## MoN in P63/mmc, -2.4% biaxial strain in the (11-20) plane
MS-PBEl results
DOS within ~0.2 eV of E_F: 0.357 states/eV per atom
strain-induced change in total energy: 29.71 meV/atom
mean in-plane stress σ_∥ (positive = tensile): -19.62 GPa

## In3Hg2Na3Te8 in P-4
SevenNet-l3i5 (machine-learned potential) results
mean atomic volume: 39.0 A^3/atom

## ordered HgBr0.25Cl1.25I0.5 in Fmm2
HSE06+D3(BJ) results
remark: doubtful: it relaxed to a cell whose proportions differ from the given one's by over 8%
conduction-band effective mass: 0.27 m_e

## ordered In0.75Al0.25P in Pm
DFT (r2SCAN) results
ρ: 4.226 g/cc
mean nearest-neighbor separation: 2.462 Å
lattice constant a: 6.720 Å
cell length b: 4.087 Å
c-axis length: 7.087 Å
∠(a, c) of the conventional cell: 90.05 deg

## Hg3Cd4S6Se in R3m
PET-MAD-S 1.6+D3(BJ) (machine-learned potential) results
remark: without LO-TO splitting
highest optical phonon frequency at Γ: 299 cm^-1

## InSeH in P1
MACE-MPA-0+D3(BJ) (machine-learned potential) results
remark: doubtful
wavenumber of the lowest-lying optical phonon at the Brillouin zone centre (negative if imaginary): 39.58 cm^-1

## FeLiF6 in R-3, +1.8% shear strain between [0001] and [11-20]
MS-PBEl results
computed E_g: 2.00 eV

## CsBrF6 in R-3m, +2.25% biaxial strain in the (11-20) plane, other dimensions held
SG4 results
strain-induced change in total energy: -0.578 meV/atom
mean in-plane stress σ_∥ (positive = tensile): 0.332 GPa

## Mg4Cd2Te3S3 in P1
PET-OMAD-S+D3(BJ) (machine-learned potential) results
remark: without LO-TO splitting
highest optical phonon frequency at Γ: 364 cm^-1

## CoReB2 in Amm2
HSEsol results
bulk modulus: 371 GPa

## Rb2AuBi in Cmcm, on the lattice of Rb2AgBi
DFT (LDA) results
computed E_g: 0.60 eV

## Hf2TiSiO8 in I-4m2
PET-OMat-S+D3(BJ) (machine-learned potential) results
mean atomic volume: 11.5 A^3/atom

## ZrTl3Y3Te8 in R-3m
PET-OMAD-S (machine-learned potential) results
formation energy from the elements: -0.99 eV/atom

## Ca6Se3S2 in C2/m
hybrid DFT (HSE06) results
mean atomic volume: 26.9 A^3/atom

## Zr2CSb in P6_3/mmc
DFT (r2SCAN) results
intrinsic resistivity at 300 K: 27.6 micro-ohm cm

## InGa3PAs3 in R3m
r²SCAN+rVV10 results
mean atomic volume: 23.2 A^3/atom

## MgLi2Br2Cl2 in Cmmm
r²SCAN+D3(BJ)-ATM results
static k value: 11.1

## CdHgSTe in R3m, -2.4% biaxial strain in the (10-10) plane
DFT-PBEsol results
strain-induced change in total energy: 6.593 meV/atom
mean in-plane stress σ_∥ (positive = tensile): -1.558 GPa

## GaBiAg2Se4 in I-4, on the lattice of Ag2InGaSe4
PBE0 results
computed min. direct gap: 2.731 eV

## In2CuAgSe2S2 in P1
MACE-MPA-0 (machine-learned potential) results
formation energy from the elements: -0.45 eV/atom

## Zn2VO4 in Fd-3m
DFT-PBEsol results
total magnetic moment per atom: 0.14 μ_B/atom

## Sn2Ni2CuAg3 in Amm2
DFT (LDA) results
remark: doubtful: it includes the strain energy of another functional's geometry
formation energy from the elements: 0.10 eV/atom

## GaRe5 in Cmmm
hybrid DFT (HSE06) results
remark: without LO-TO splitting
highest optical phonon frequency at Γ: 233 cm^-1

## MgAg2SiS3Se in Cm
hybrid DFT (HSE06) results
remark: without LO-TO splitting
highest optical phonon frequency at Γ: 507 cm^-1

## B3AlN3As in Cm
AM05 results
computed E_g: 0.00 eV

## GaBN2 in P-4m2
hybrid DFT (HSE06) results
computed E_g: 4.39 eV

## SnPd2AgAu2 in P-4m2, on the lattice of Au2AgIn2Sn
hybrid DFT (HSE06) results
computed E_g: 0.00 eV

## Ag2Ba2S2Se in C2/m, +1.5% biaxial strain in the (001) plane
hybrid DFT (HSE06) results
computed min. direct gap: 2.040 eV
strain-induced change in total energy: 3.333 meV/atom
mean in-plane stress σ_∥ (positive = tensile): 1.206 GPa

## LuFBr2 in Immm
HSE06+D3(BJ) results
mean atomic volume: 26.7 A^3/atom

## HfSiO4 in I4_1/amd, +1% biaxial strain in the (001) plane
MACE-MPA-0+D3(BJ) (machine-learned potential) results
strain-induced change in total energy: 2.729 meV/atom
mean in-plane stress σ_∥ (positive = tensile): 3.914 GPa

## wakefieldite (VYO4)
DFT (r2SCAN) results
wavenumber of the lowest-lying optical phonon at the Brillouin zone centre (negative if imaginary): 92.89 cm^-1
average lattice thermal conductivity at 300 K: 9.330 W m-1 K-1
basal-plane (⊥ c) lattice thermal conductivity at T = 300 K: 8.216 W m-1 K-1
lattice thermal conductivity in the c direction at 300 K: 11.56 W m-1 K-1
Tr(κ_L)/3 at 300 K with zero isotopic mass variance: 9.341 W m-1 K-1
observed: thermal conductivity 12.1 W/(m K) (along c, 295 K, quasi-one-dimensional flash method), thermal conductivity 8.9 W/(m K) (in the basal plane, 295 K, quasi-one-dimensional flash method), thermal conductivity 9.5 W/(m K) (single crystal, along c, undoped, approximate literature average)

## Gd3AlC in Pm-3m, -3.6% biaxial strain in the (001) plane
HSEsol results
mean atomic volume: 22.4 A^3/atom